Calculated properties

monoclinic O1 P2 Zr2 [C2/m] / DFT (LDA) (remark: doubtful: the result may owe much to the strain of another method's geometry) / density of electronic states g(E) within roughly 0.2 eV on either side of the Fermi level: 0.184 states/eV per atom
orthorhombic Ca1 Ga1 Pt2 Sr1 [Imm2] / PET-MAD-S 1.6 (machine-learned potential) (remark: without LO-TO splitting) / highest-frequency Γ mode without LO–TO splitting: 205 cm⁻¹
tetragonal Au1 Rb1 Se2 [P4/mbm] / DFT-r2SCAN / electron effective mass m*: 0.63 mₑ
trigonal Al2 As6 B1 Ga3 [P3m1] / HISS / V/N: 21.0 Å3/atom
orthorhombic CaGa2S4 (calcium thiogallate) [Cccm] / DFT-r2SCAN / ΔE_f: -1.32 eV/atom
orthorhombic ordered PbSnS0.5Se1.5 [Pmm2] / DFT-r2SCAN / lowest q = 0 optical phonon frequency ν_opt (minus sign if imaginary): -109.9 cm⁻¹
Ir2CuZn [P4mm], +1.5% uniaxial strain along [100] / DFT-HSE06 / V/N: 13.6 Å3/atom
tetragonal AgAlTe2 (silver aluminium telluride) [I-42d], (110) in-plane biaxial strain of +0.8% / DFT-r2SCAN / ε(0): 9.6
tetragonal Ba2 F2 Te2 Zn1 [P-4m2] / AK13 / hole effective mass m_h* harmonically averaged over directions: 1.076 mₑ
tetragonal Cr1 Pb2 [I4/mmm] / DFT-r2SCAN (remark: not the ground state; without LO-TO splitting) / highest-frequency Γ mode without LO–TO splitting: 143 cm⁻¹
trigonal O6 S1 Sn1 Sr1 [P312] / DFT-r2SCAN / computed E_g (direct): 3.652 eV
hexagonal Mo1 N4 Ru1 Ti2 [P-6m2] / rev-vdW-DF2 / density of electronic states g(E) within roughly 0.2 eV on either side of the Fermi level: 0.555 states/eV per atom
tetragonal Pd1 Ta1 [P4/mmm] / DFT-PBEsol / ρ × λ (directional average): 7.250 10⁻¹⁶ Ω m² / (ρλ)_ab: 7.072 10⁻¹⁶ Ω m² / ρλ figure of merit for c-axis transport: 7.635 10⁻¹⁶ Ω m² / Poisson's ratio (Hill): 0.332 / longitudinal wave velocity of the polycrystalline aggregate: 4.779 km s⁻¹ / shear sound speed (polycrystalline): 2.396 km s⁻¹
monoclinic MgSiAs2 (magnesium silicon arsenide) [Cm] / DFT-HSE06 / computed bandgap energy: 0.72 eV; vs experimental value: MgSiAs2 (I-42d): band gap = 1.83 eV
InO [Immm] / DFT-r2SCAN (remark: without LO-TO splitting) / highest-frequency Γ mode without LO–TO splitting: 529 cm⁻¹
Sr3OS2 [P-3m1] / SevenNet-0 (machine-learned potential) / single-crystal elastic constant C44: 37.55 GPa / Poisson's ratio (Hill): 0.298 / longitudinal wave velocity of the polycrystalline aggregate: 5.052 km s⁻¹ / shear sound speed (polycrystalline): 2.708 km s⁻¹ / Debye temperature Θ_D from the average sound velocity: 311.1 K
tetragonal Mn1 Ru2 Ti1 [P4/mmm] / DFT-HSE06 / V/N: 14.0 Å3/atom
rhombohedral La2 Sb1 Te1 [R-3m] / DFT-r2SCAN / lowest q = 0 optical phonon frequency ν_opt (minus sign if imaginary): 94.35 cm⁻¹ / ab-plane electron-phonon resistivity at 300 K: 22.09 micro-ohm cm / 300 K lattice-scattering resistivity along c: 22.21 micro-ohm cm / electron-phonon coupling constant λ: 0.237 / electron mean free path (EMFP) at 300 K: 9.817 nm
trigonal Ca1 Mg7 O8 [P3m1] / DFT-PBEsol / hole effective mass m_h* harmonically averaged over directions: 1.144 mₑ / VRH shear modulus G: 31.45 GPa / E_VRH: 85.13 GPa / single-crystal elastic constant C11: 174.2 GPa / single-crystal elastic constant C12: 101.1 GPa
LiSr2AgO4 [P4/mmm] / rVV10 / ΔE_f: -2.02 eV/atom
hexagonal Au1 Cd5 [P-62m], at the lattice parameters of AuAg5 / DFT-HSE06 / computed bandgap energy: 0.00 eV
orthorhombic ordered Mg0.5Cd0.25Hg0.25S0.25Se0.75 [Amm2] / MACE-MPA-0 (machine-learned potential) / ΔE_f: -0.84 eV/atom
InVO4 [Cmcm] / DFT-r2SCAN / computed bandgap energy: 3.54 eV
hexagonal Ag1 Ga1 Sc1 [P-6m2] / rSCAN / density of electronic states g(E) within roughly 0.2 eV on either side of the Fermi level: 0.680 states/eV per atom / Fermi velocity averaged over the Fermi surface: 4.407 10⁵ m/s